First-principles data

Calculations on WSe3 (space group P4/nmm) with PET-MAD-S 1.6 (machine-learned potential) yield a minimum optical phonon frequency ω_min at the Γ point (imaginary modes negative) of -41.26 cm^-1.

With LDA, we obtain for FeNaH4 (space group Cmmm) a N(E) within ~0.2 eV of E_F of 0.444 states/eV per atom, a spin polarisation in the vicinity of the Fermi level of -86.40 % and a largest local spin magnetic moment μ_spin of 1.722 Bohr magnetons.

With PBEsol, we obtain for CsCuBr3 (space group C2221) an E_form of -1.1 eV/atom.

With GFN1-xTB (tight binding), we obtain for ordered Sn0.1Si0.4Ge0.5 (space group Cm) (uniaxial [001] strain of -1%) a volume per atom of 24 Å^3/atom.

Calculations on TiCu (space group P-6m2) (at 10 GPa) with RPBE yield a volume per atom of 14 Å^3/atom. In the lab, TiCu (P4/mmm) at ambient pressure shows a volume of 14.08 Å³/atom (diffraction).

With r²SCAN, we obtain for HfMoN2 (space group P-3m1) (P-3m1 order with 8% unlike pairs) (remark: doubtful) a ΔE relative to the P3m1 configuration of 9.827 meV atom⁻¹.

With PBEsol, we obtain for Ni2Zn2SbAs (space group P4mm) (-1.5% uniaxial strain along [001], other dimensions held) a ⟨d_NN⟩ of 2.512 Å, a shortest As–X distance (X in the first shell) of 2.525 Å and a distance from arsenic to the furthest atom in its first coordination sphere of 2.598 Å.

With r²SCAN, we obtain for ordered Ge2.5Sn0.5N4 (space group Pm) (+1% (100) biaxial strain) a strain energy per atom of 2.521 meV atom⁻¹ and a half-trace of the in-plane stress tensor (compression negative) of 3.081 GPa.

Calculations on ScNi5 (space group P6/mmm) (-0.8% uniaxial strain along [0001]) with PBE yield a volume per atom of 13 Å^3/atom. When unstrained ScNi5 (P6/mmm) is measured, the volume is 12.34 Å³/atom (diffraction).

With PBEsol, we obtain for Li3Mn2La (space group P6/mmm) (uniaxial [1-100] strain of +2.4%) an average transverse strain of -0.754 %.

With AM05, we obtain for Sn2Ge2SeTe3 (space group Cm) (-0.8% uniaxial strain along [001]) (remark: doubtful) a harmonic mean of the directional hole effective masses of 0.127 m_e.

With PBEsol, we obtain for MgGeN2 (space group P3m1) (remark: doubtful: the gap is so narrow that the bands may be inverted) a conduction-band effective mass of 0.11 m_e.

With GW (G₀W₀@PBE), we obtain for 2H delafossite AlCuO2 (uniaxial [0001] strain of -4.5%) a calculated band gap of 3.4 eV.

Calculations on NbPbSr2O6 (space group P4/mmm) with SevenNet-0 (machine-learned potential) yield a volume per atom of 15 Å^3/atom.

Calculations on Ta2NbVO10 (space group Pm) with MACE-MPA-0 (machine-learned potential) yield a volume per atom of 14 Å^3/atom.

Calculations on Ru2Co2NiSi10 (space group R3m) (+1.5% uniaxial strain along [0001], other dimensions held) with PBE yield a ⟨d_NN⟩ of 2.365 Å, a shortest Ni–X distance (X in the first shell) of 2.349 Å and a distance from nickel to the furthest atom in its first coordination sphere of 2.399 Å.

Calculations on ordered Cs0.5Rb1.5HBr (space group I4/mmm) with LDA yield a conduction-band effective mass of 0.49 m_e.

With AM05, we obtain for B27 FeB (alternating spin-up and spin-down (010) planes) a magnetic moment per atom of 0.0 μB/atom. In experiments on FeB (FeB type, Pnma), the saturation moment per atom is 0.56 μB (bulk magnetic measurements).

Calculations on AlCu2Ag (space group F-43m) with LDA yield a volume per atom of 13 Å^3/atom.

Calculations on Ag4Zr3Ge2 (space group P-62m) with LDA (remark: without LO-TO splitting) yield an ω_max(Γ) of 236 cm^-1.

Calculations on an ultrathin sheet of BiLiCl4 (under an in-plane biaxial strain of +1.5%) with PBEsol yield a calculated band gap of 2.8 eV.

With optB88-vdW, we obtain for Zn2NaBO3F2 (space group R32) (external pressure of 5 GPa) a calculated minimum vertical band gap of 3.617 eV.

With r²SCAN, we obtain for Cu2NiO2F (space group P-3m1) a magnetic moment per atom of 0.2 μB/atom.

With PBEsol, we obtain for ScIrSb (space group P-62m) a single-crystal elastic constant C33 of 232.2 GPa, a single-crystal elastic constant C44 of 42.61 GPa, a VRH Poisson's ratio of 0.345, a longitudinal wave speed c_L in a polycrystal of 4.667 km s⁻¹, a shear sound speed (polycrystalline) of 2.272 km s⁻¹ and a Debye temperature from elastic wave velocities of 286.8 K.